revTPSS run on CsTaO3 (Pm-3m) finished: volume = 14.0 Å³/atom
optPBE-vdW run on TaNb2S6 (Cm) finished: volume = 20.3 Å³/atom
B1WC run on K2Mg2Si2O7 (P-31m) finished: volume = 11.2 Å³/atom
rMS-RPBEl run on TiNbSnC (P-6m2) finished: volume = 15.3 Å³/atom
rev-vdW-DF2 run on AlB2N3 (Cm), at 4 GPa finished: volume = 8.5 Å³/atom
LDA run on Zn4STe3 (R3m) finished: volume = 25.1 Å³/atom
PET-OMat-S (machine-learned potential) run on Zn4S3Se (Cm) finished: volume = 21.0 Å³/atom
r2SCAN run on SrAg2Al3 (P6/mmm) finished: volume = 20.2 Å³/atom
HSE06 run on HfSeH2 (R3m), -0.75% biaxial strain in the (0001) plane finished: volume = 11.8 Å³/atom
HSE06 run on La4Sc2O9 (Cm) finished: volume = 16.0 Å³/atom
PBEsol run on wurtzite cadmium selenide, pressure: 8 GPa finished: volume = 25.1 Å³/atom; vs experiment: CdSe (P63mc) at ambient pressure: volume 28.05 Å³/atom (diffraction)
r2SCAN+D3(BJ) run on SrZnO2 (Pnma), at 12 GPa finished: volume = 12.1 Å³/atom; vs experiment: SrZnO2 (Pnma) at ambient pressure: volume 13.90 Å³/atom (diffraction)